Simulation summary

ZrTa3C4 [Pmmm] / r²SCAN / average volume per atom: 11.6 Å³/atom
cubic cadmium telluride, at 3 GPa / PBE0 / calculated lowest direct bandgap: 2.394 eV [measured: CdTe (sphalerite, F-43m) at ambient pressure: band gap = 1.5 eV (at Γ)]
Ti$_{4}$CN$_{3}$ [Pm$\bar{3}$m] / PBEsol / electronic density of states near the Fermi level (within about 0.2 eV): 0.348 states/eV per atom
HfNb$_{2}$N$_{3}$ [I4/mmm], on the lattice of HfZr2N3 / optB88-vdW / electronic density of states near the Fermi level (within about 0.2 eV): 0.400 states/eV per atom
B2 LuAu [Pm-3m], +1.5% biaxial strain in the (001) plane / PBE+D3(BJ) / electronic density of states near the Fermi level (within about 0.2 eV): 0.486 states/eV per atom / average electron speed at the Fermi level: 7.063 10⁵ m/s / average in-plane stress (tensile positive): 2.317 GPa
2H-silicon, +1.5% biaxial strain in the (10-10) plane / PBE / average volume per atom: 21.0 Å³/atom [measured: unstrained Si (Fd-3m): volume = 20.02 Å³/atom (diffraction)]
CsYTe$_{2}$ [R$\bar{3}$m] / LDA (VWN) / harmonic average of the effective mass of holes over crystal directions: 0.318 m0
ordered Si$_{0.5}$Sn$_{0.5}$ [P$\bar{6}$m2], -2.4% biaxial strain in the (0001) plane, other dimensions held / PBEsol (remark: doubtful: the gap is so narrow that the bands may be crossed or inverted) / calculated lowest direct bandgap: 0.368 eV
VGa$_{2}$ [P6/mmm] / PET-OMat-S (machine-learned potential) (remark: without LO-TO splitting) / top zone-centre optical mode: 224 cm-1
Pb$_{2}$ZnTe$_{3}$ [P$\bar{3}$m1] / PET-OMAD-S (machine-learned potential) / lowest zone-center optical phonon frequency (negative if imaginary): 15.89 cm-1
hcp hafnium, +1.5% shear strain between [0001] and [11-20] / PET-OMAD-S (machine-learned potential) (remark: without LO-TO splitting) / top zone-centre optical mode: 116 cm-1
ordered PbS$_{0.5}$Se$_{0.5}$ [P3m1] / MACE-MPA-0 (machine-learned potential) / modulus of rigidity (Hill average): 15.22 GPa / Young's modulus (Voigt–Reuss–Hill average): 39.09 GPa / elastic constant C$_{11}$: 53.90 GPa / elastic constant C$_{12}$: 26.28 GPa / elastic constant C$_{13}$: 19.05 GPa / elastic constant C$_{33}$: 40.40 GPa
VZrCSi [P4/mmm] / PBE / electronic density of states near the Fermi level (within about 0.2 eV): 0.590 states/eV per atom / average electron speed at the Fermi level: 3.155 10⁵ m/s
HfNbN$_{2}$ [P$\bar{6}$m2] / r²SCAN / lowest zone-center optical phonon frequency (negative if imaginary): 134.3 cm-1 / ρ$_{ph}$(300 K) in the ab plane: 48.72 μΩ-cm / e-ph resistivity at room temperature (I ∥ c): 22.19 μΩ-cm / λ: 0.592 / electron mean free path (EMFP) at room temperature: 4.402 nm
TiCd [P4/nmm], +3% biaxial strain in the (001) plane / vdW-DF-C09 (remark: doubtful) / E(ε) − E(0): 13.43 meV atom⁻¹
HgZn$_{2}$Te$_{3}$ [I$\bar{4}$m2] / Stillinger-Weber (force field) / elastic constant C$_{44}$: 19.51 GPa / ν (Hill average): 0.337 / polycrystalline longitudinal sound velocity: 3.308 km s⁻¹ / transverse sound velocity v$_{t}$ of the polycrystalline aggregate: 1.641 km s⁻¹ / Debye temperature from elastic constants: 176.3 K